Task: estimate the SCAN result for La2ScFeO6 [P4/mmm, tetragonal] (remark: doubtful).
Answer: largest spin moment on one atom 4.002 μB

Task: estimate the PBE+U result for K4NaMnO4 [Pmmn, orthorhombic].
Answer: largest spin moment on one atom 3.810 μB

Q: What does r²SCAN give for Sr2MnPt2O7 [P-421m]?
A: The largest spin moment on one atom is 3.710 μB.

Q: What does LDA give for Ba2FeSnO6 [P4/mmm, tetragonal]?
A: The largest spin moment on one atom is 2.967 μB.

Task: estimate the r²SCAN result for CrTaO4 [I41md].
Answer: largest spin moment on one atom 2.880 μB

Q: What does PBE+U give for sarcopside-type Ni3P2O8 [P21/c] (at 9 GPa)?
A: The largest spin moment on one atom is 1.809 μB.

Q: What does r²SCAN give for AgCrZrTe4 [P2/m, monoclinic]?
A: The largest spin moment on one atom is 3.303 μB.

Q: What does PW91 give for CoRh2O4 [Fd-3m, cubic]?
A: The largest spin moment on one atom is 2.440 μB.
Measurements on it find an ordered moment of 3.11 μB (for Co, at 4 K, by neutron diffraction, on a powder).

Q: What does PBE give for MnS [Cmc21]?
A: The largest spin moment on one atom is 3.813 μB.
In experiments on MnS (α, Fm-3m), the ordered moment is 5 μB (for Mn, low temperature, neutron diffraction).

Task: estimate the r²SCAN result for Ba2CuFe2O5 [Immm].
Answer: largest spin moment on one atom 3.610 μB

Task: estimate the PBE+U result for CaV2O6 [Fm-3m, cubic] (on the lattice of CaTa2O6).
Answer: largest spin moment on one atom 0.255 μB

Task: estimate the PBE+U result for Ca4Ni6SO16 [Fmm2, orthorhombic].
Answer: largest spin moment on one atom 2.080 μB

Q: What does LAK give for MnZnTe2 [R3m, rhombohedral] (remark: not the ground state)?
A: The largest spin moment on one atom is 4.386 μB.

Task: estimate the PBE+U result for NaMn2TlF7 [Imm2, orthorhombic].
Answer: largest spin moment on one atom 4.610 μB

Q: What does PBE+U give for Fe2ReO6 [P4_2/mnm, tetragonal]?
A: The largest spin moment on one atom is 4.250 μB.

Q: What does PBE give for Nb2V2Ni2C [I-4m2, tetragonal]?
A: The largest spin moment on one atom is 0.000 μB.